DFT results

Ga3AlP4 [P3m1], neutral Ga vacancy (site 6 of 6), 48-atom cell, from the pure elements
functional: SevenNet-0+D3(BJ) (machine-learned potential)
formation energy: 3.0 eV

Rb2NaIrCl6 [P-3m1, #164], (11-20)-oriented surface, d_slab = 14.0 Å
functional: BLYP
EA: 3.2 eV

Pb3Sn3S4Se2 [P-1, #2], Au-on-Sn substitution (Au_Sn) (next to 3 S and 3 Se), substituted fraction x = 1/9
functional: HSE06
remark: doubtful: the cells may differ in a second way, such as a distortion that only some of them made, so their differences needn't come from the stated change
computed largest energy gap near the Fermi level: 0.642 eV

HfIrSn [F-43m, #216], (110)-oriented surface, d_slab = 6.7 Å
functional: PBEsol
γ_surf: 1.8 J m⁻²

ScMnO3 [P21/c, #14], S-on-O substitution (S_O) (site 1 of 3), substituted fraction x = 1/24
functional: PBEsol
remark: not the ground state
net μ_spin per cell: 32 μ_B
maximum atom-resolved spin moment: 3.382 μ_B

ordered W0.5Mo0.5S1.5Te0.5 [Pm, #6]
functional: HSEsol
computed largest energy gap near the Fermi level: 1.039 eV
computed HOMO-LUMO energy gap ΔEHL: 1.039 eV

Rb2AgNbS4 [Fddd, #70], (010)-oriented surface, d_slab = 13.5 Å
functional: PBEsol
EA: 3.2 eV

MgZn2O3 [P-3m1], neutral Zn vacancy (site 2 of 2), 48-atom cell
functional: r²SCAN+rVV10
computed largest energy gap near the Fermi level: 2.340 eV
computed HOMO-LUMO energy gap ΔEHL: 0.000 eV
lab value: MgZn2O3 (alloy, P63mc): band gap 3.99 eV (film, optical transmission)

Ag3Au3In2 [C2, #5]
functional: TM
remark: doubtful: it includes the strain energy of another functional's geometry
ΔH_mix relative to Ag3In (I4/mmm) and Au3In (I4/mmm): -31.46 meV per atom

AgCu9 [C2/m], (010) surface, 5.4 Å film
functional: r2SCAN
remark: doubtful
density of electronic states g(E) within roughly 0.2 eV on either side of the Fermi level: 0.356 states/eV per atom

Ta2WCo9 [P-3m1, #164]
functional: PBEsol+SOC
density of electronic states g(E) within roughly 0.4 eV on either side of the Fermi level: 0.962 states/eV per atom

Mg2ScCu [P4mm, #99], neutral Cu-on-Sc antisite defect (Cu_Sc), 32-atom supercell
functional: r2SCAN
mean radial displacement of the defect's first coordination shell (positive outward): 0.013 Å
max. displacement of host atoms: 0.134 Å

ordered In1.5Ga1.5N2As [Cm, #8]
functional: HSE12s
density of electronic states g(E) within roughly 0.4 eV on either side of the Fermi level: 0.053 states/eV per atom

BaNb7O9 [P4/mmm], Se substituting for O (site 1 of 4), 1 in 18
functional: v2-sregTM
density of electronic states g(E) within roughly 0.4 eV on either side of the Fermi level: 0.261 states/eV per atom

Ti3Ni4 [R-3], Fe substituting for Ni (8-fold site), 1 in 16
functional: LDA
remark: doubtful: it includes the strain energy of another functional's geometry
substitution energy: -0.2 eV

Y3NiSn5 [P-62m, #189], (10-10)-oriented surface, d_slab = 6.6 Å
functional: r2SCAN
density of electronic states g(E) within roughly 0.2 eV on either side of the Fermi level: 0.479 states/eV per atom